First-principles data

- B2 AlRu, uniaxial [001] strain of -2.4%: DFT (LDA) density of states within about 0.2 eV of the Fermi energy 0.759 states/eV per atom, average band velocity magnitude at E_F 5.787 10⁵ m/s
- AlB2-type B2Sc, uniaxial [0001] strain of +3%: DFT-r2SCAN lowest optical-branch frequency at the BZ center (negative for an imaginary mode) 392.9 1/cm
- hexagonal AuZn4Zr [#191]: DFT-r2SCAN average volume per atom 16.0 A^3/atom
- Ti2TaNi [P4/mmm]: r2SCAN+rVV10 density of states within about 0.2 eV of the Fermi energy 0.804 states/eV per atom, average band velocity magnitude at E_F 2.707 10⁵ m/s
- MgHgS2 [P3m1]: HSE12 computed minimum direct energy gap 1.820 eV, hole eff. mass (directional harmonic avg.) 0.413 m_0
- monoclinic Bi2O7Te2 [#12], uniaxial [100] strain of +2%: PET-MAD-S 1.6+D3(BJ) (machine-learned potential) average volume per atom 16.2 A^3/atom
- tetragonal perovskite O3SrZr: GW (G0W0 from PBEsol) computed bandgap energy 5.39 eV
- trigonal At3Cs2K [#164]: DFT-PBEsol E_f -1.48 eV/atom
- trigonal As5Ga5InSb [#156]: GFN1-xTB (tight binding) lowest optical-branch frequency at the BZ center (negative for an imaginary mode) 23.49 1/cm
- orthorhombic RuSi2Ti [#31]: DFT-HSE06 computed bandgap energy 0.00 eV
- rhombohedral F6PdRu [#148], (0001) biaxial strain, ε = +1%: AM05 (remark: doubtful: a missing or small moment may come from starting with too little spin, or none) density of states within about 0.2 eV of the Fermi energy 1.099 states/eV per atom, spin polarization ratio near the Fermi energy 12.93 %, maximum local spin moment 1.035 μB
- hexagonal Hf2N4NbZr [#187]: AM05 density of states within about 0.2 eV of the Fermi energy 0.350 states/eV per atom
- In2O3 [C2/m], +3% uniaxial strain along [100]: PBE0 computed bandgap energy 2.93 eV; vs observed: In2O3 (Ia-3): optical gap = 3.75 eV (undoped)
- Ba2Ag [I4/mmm]: DFT-HSE06 computed bandgap energy 0.00 eV
- tetragonal BiCa2K2Sb [#99]: DFT-r2SCAN lowest optical-branch frequency at the BZ center (negative for an imaginary mode) 51.78 1/cm, mean electronic dielectric constant ε_∞ 5.795, direction-averaged n(0) 2.407
- tetragonal P4SnTl2Zn [#121]: DFT-PBEsol (remark: without LO-TO splitting) highest phonon wavenumber at q = 0 (without LO–TO splitting) 327 1/cm
- NaSrInF6 [P312]: DFT-PBEsol elastic constant C44 33.65 GPa, polycrystalline Poisson's ratio ν (Hill average) 0.318, v_L (polycrystal) 4.459 km/s, isotropic aggregate V_S 2.304 km/s, elastic-constant Debye temperature T_D 305.2 K
- monoclinic Al2Se5 [#12]: rVV10 bulk modulus B_0 23 GPa
- tetragonal FeHgNNi2 [#123], lattice fixed to that of FeNi2ZnN: SevenNet-l3i5 (machine-learned potential) lowest optical-branch frequency at the BZ center (negative for an imaginary mode) 100.3 1/cm
- tetragonal Ga2GeTe [#122]: PET-OMat-S (machine-learned potential) (remark: without LO-TO splitting) highest phonon wavenumber at q = 0 (without LO–TO splitting) 271 1/cm
- 4H-SnS2 [P63mc]: PBEsol on HSE06 bands + spin-orbit coupling directionally averaged electron mobility at 300 K 90.77 cm²/(V s), in-plane (basal) electron mobility at 300 K 98.76 cm²/(V s), electron mobility along the c axis at 300 K 74.79 cm²/(V s), μ_n (∥ stress, 300 K) 98.76 cm²/(V s), average electron mobility perpendicular to the stress at 300 K 86.77 cm²/(V s); vs observed: SnS2 (P-3m1): electron mobility = 50 cm²/(V s) (single crystal), electron mobility = 46 cm²/(V s) (single crystal, 298 K, n-type, vapor transport, annealed 500 C in <1 atm sulfur), electron mobility = 51.5 cm²/(V s) (295 K, Hall mobility, highest value in a review's table)
- SnSeTe [P63mc], on the lattice of TiSeTe: r2SCAN+rVV10 density of states within about 0.2 eV of the Fermi energy 0.480 states/eV per atom
- hexagonal CoNiTa [#194]: DFT (LDA) density of states within about 0.2 eV of the Fermi energy 0.765 states/eV per atom
- Si3Te4 [R-3m]: r2SCAN+rVV10 ρ 5.542 g/cm^3, average nearest-neighbor distance 2.746 Å, lattice parameter along the a axis 3.942 Å, cell parameter along the c axis 39.73 Å, average of the 6 shortest interatomic distances from the Si site 2.814 Å
- bct Si [#139]: GW (G0W0 from r2SCAN) computed minimum direct energy gap 1.040 eV; vs observed: Si (phase not stated): smallest direct gap = 3.4 eV (4.2 K, at the Γ point)
- triclinic CuHg2InS3Te [#1]: DFT-r2SCAN (remark: doubtful: the gap is so narrow that the bands may be crossed or inverted) computed bandgap energy 0.05 eV
- hexagonal BaSn3Zn2 [#191]: SevenNet-0 (machine-learned potential) bulk modulus B_0 39 GPa
- cubic AuCs2F6Pb [#225]: SevenNet-l3i5 (machine-learned potential) E_f -2.13 eV/atom
- tetragonal CdIn2Ti2Zr [#139]: PET-OMat-S (machine-learned potential) elastic constant C44 71.29 GPa, polycrystalline Poisson's ratio ν (Hill average) 0.301, v_L (polycrystal) 4.447 km/s, isotropic aggregate V_S 2.373 km/s, elastic-constant Debye temperature T_D 290.3 K
- MgSc2C [R-3m]: MACE-MPA-0 (machine-learned potential) (remark: without LO-TO splitting) highest phonon wavenumber at q = 0 (without LO–TO splitting) 407 1/cm
- orthorhombic Ga2SeTe2 [#44]: PET-MAD-S 1.6 (machine-learned potential) bulk modulus B_0 26 GPa; vs observed: Ga2SeTe2 (defect zincblende, periodic 2D vacancy structures, F-43m): bulk modulus = 45 GPa (powder, 300 K, high-pressure X-ray diffraction in diamond anvil cell)
- GaAl2N3 [Imm2], at 10 GPa: PBEsol+D3(BJ) mean electronic dielectric constant ε_∞ 4.862, direction-averaged n(0) 2.205; vs observed: GaAl2N3 (alloy, P63mc): refractive index = 2.174 (film, in the basal plane, prism coupling at 632.8 nm)